Calculations on MgCdHg3O5 (P1) with r2SCAN+rVV10 yield a cell volume per atom of 15.3 Å^3/atom.

Calculations on trigonal Al1 Ga1 N2 (P3m1, #156) (1 + 1 superlattice) with PET-OMat-S+D3(BJ) (machine-learned potential) yield an average lattice thermal conductivity at room temperature of 178.5 W/m·K, a κ_ph(300 K) perpendicular to the c axis of 200.2 W/m·K, a lattice thermal conductivity in the c direction at room temperature of 135.1 W/m·K and a lattice thermal conductivity (κ_xx + κ_yy + κ_zz)/3 at room temperature with one isotope per element of 193.2 W/m·K.

With r²SCAN, we obtain for monoclinic Al1 Ga2 Sb1 Te3 (Cm, #8) (on the lattice of Ga2AlAsTe3) a lowest optical phonon frequency at Γ (imaginary shown as negative) of 31.29 cm-1.

Calculations on rhombohedral Hg5 Se2 Te3 (R3m, #160) (+0.75% uniaxial strain along [1-100]) with GGA-PBEsol (remark: without LO-TO splitting) yield a highest Γ-point phonon frequency of 164 cm-1.

Calculations on trigonal cerium oxyselenide (P-3m1, #164) with GGA-PBEsol yield a net magnetization of 0.40 Bohr magnetons per atom.

With GGA-PBEsol, we obtain for trigonal Ag2 Ga2 Zn1 (P-3m1, #164) an out-of-plane (c-axis) ρλ product of 13.16 10⁻¹⁶ Ω m².

With r²SCAN, we obtain for tetragonal Ga1 Lu2 (I4/mmm, #139) a density of 9.778 g/cm3, an avg. NN distance r_NN of 3.019 angstrom, a cell length a of 3.336 angstrom, a lattice parameter c of 12.81 angstrom and an average Lu-site bond length (13 nearest neighbors) of 3.334 angstrom.

Calculations on orthorhombic Cu6 In1 Mg2 Sc3 (Immm, #71) with PET-OMat-S (machine-learned potential) yield a formation energy of -0.25 eV per atom.

Calculations on hexagonal Al3 Co1 Ge2 Sc3 (P-62m, #189) (+0.5% biaxial strain in the (10-10) plane) with DFT-LDA yield an electronic DOS in a window of about ±0.2 eV centered on the Fermi energy of 0.320 states/eV per atom, a total energy per atom referenced to zero strain of 0.657 meV per atom and a ⟨σ_∥⟩ (tension positive) of 1.252 GPa.

Calculations on monoclinic Cs1 H4 N2 Rb1 (Pm, #6) (on the lattice of CsKH4N2) with HSE12 yield a calculated band-gap energy of 3.79 eV.

With r2SCAN+SOC, we obtain for YCu4Ga2 (I4/mmm) an electronic DOS in a window of about ±0.2 eV centered on the Fermi energy of 0.324 states/eV per atom.

Calculations on monoclinic Al1 B2 Ga1 Ta2 (Pm, #6) with SG4 yield a cell volume per atom of 12.4 Å^3/atom.

With HSE, we obtain for cubic Cu1 Hf1 In1 Pd1 (F-43m, #216) (+1.5% biaxial strain in the (110) plane) an electronic DOS in a window of about ±0.2 eV centered on the Fermi energy of 0.294 states/eV per atom, a mean Fermi velocity ⟨v_F⟩ of 6.113 10⁵ m/s, a total energy per atom referenced to zero strain of 5.554 meV per atom and a ⟨σ_∥⟩ (tension positive) of 3.389 GPa.

With r2SCAN+rVV10, we obtain for trigonal S5 Sc2 Sn2 (P-3m1, #164) a formation energy of -1.40 eV per atom.

With DFT-LDA, we obtain for trigonal Ba1 O6 Pt1 W1 (P312, #149) (remark: doubtful: it includes the strain energy of another functional's geometry) a formation energy of -2.18 eV per atom.

With GGA-PBEsol, we obtain for orthorhombic Pt1 Zr2 (Immm, #71) a bulk modulus B_0 of 151 GPa.

With GGA-PBEsol, we obtain for V2Ag2C (R-3m) a lowest optical phonon frequency at Γ (imaginary shown as negative) of 63.28 cm-1, an ab-plane electron-phonon resistivity at room temperature of 25.70 μΩ-cm, a ρ_c (phonon-limited, 300 K) of 44.40 μΩ-cm and a mean free path of electrons at room temperature of 4.941 nm.

With GGA-PBEsol, we obtain for quaternary Heusler CrFeCoGe (F-43m, #216) a bulk modulus B_0 of 242 GPa.

Calculations on YAlO3 (Pnma) (-1.2% uniaxial strain along [100]) with DD-r2SCANH yield a calculated band-gap energy of 8.64 eV.

With SCAN, we obtain for orthorhombic Ba1 Cd1 Sr2 Te4 (Cmmm, #65) a cell volume per atom of 36.6 Å^3/atom.

Calculations on trigonal Cu2 K1 Na1 Se2 (P-3m1, #164) (-2% biaxial strain in the (0001) plane) with r2SCANh yield a calculated band-gap energy of 1.22 eV.

With MVS, we obtain for Ir3Pd (R-3m) an electronic DOS in a window of about ±0.2 eV centered on the Fermi energy of 0.892 states/eV per atom and a mean Fermi velocity ⟨v_F⟩ of 5.581 10⁵ m/s.

With optB86b-vdW, we obtain for orthorhombic Mg2 O4 Pt1 (Pbam, #55) a cell volume per atom of 10.3 Å^3/atom.

With r2SCAN+rVV10, we obtain for rhombohedral Ge2 Pt1 Sr1 (R-3m, #166) (remark: doubtful: it includes the strain energy of another functional's geometry) a formation energy of -0.76 eV per atom.

Calculations on cubic Ba2 O6 Ru1 Sc1 (Fm-3m, #225) with GGA-PBEsol (remark: not the ground state) yield an electronic DOS in a window of about ±0.2 eV centered on the Fermi energy of 0.288 states/eV per atom and a spin polarization near the Fermi level of 43.04 %.

With AM05, we obtain for tetragonal Au1 Pt2 Zn3 (P4/mmm, #123) (at 4.5 GPa) an electronic DOS in a window of about ±0.2 eV centered on the Fermi energy of 0.258 states/eV per atom.

Calculations on tetragonal Ga2 La1 Sc1 (P4/mmm, #123) with r2SCAN+SOC yield an electronic DOS in a window of about ±0.2 eV centered on the Fermi energy of 0.565 states/eV per atom and a mean Fermi velocity ⟨v_F⟩ of 4.037 10⁵ m/s.

With GGA-PBEsol, we obtain for monoclinic Cu3 Ga2 (C2/m, #12) a cell length a of 8.180 angstrom, a b lattice parameter of 3.634 angstrom, a lattice parameter c of 5.886 angstrom, a density of 8.637 g/cm3, an avg. NN distance r_NN of 2.530 angstrom and a cell angle beta (conventional cell) of 133.5 deg.

Calculations on orthorhombic Co1 Sn4 (Ccce, #68) with HSE yield a formation energy of 0.10 eV per atom.

With AM05, we obtain for rhombohedral Al1 B3 N3 P1 (R3m, #160) an electronic DOS in a window of about ±0.2 eV centered on the Fermi energy of 0.093 states/eV per atom.

With HSE, we obtain for orthorhombic Al2 As3 Ga1 (Imm2, #44) (at 4 GPa) a calculated band-gap energy of 2.02 eV.

With HSE, we obtain for FeC2N2S2 (C2/m) (remark: not the ground state) a maximum local spin moment of 3.470 μ_B. Experimentally, FeC2N2S2 (C2/m) has an ordered moment of 4.95 μB (for Fe, 10 K, neutron powder diffraction).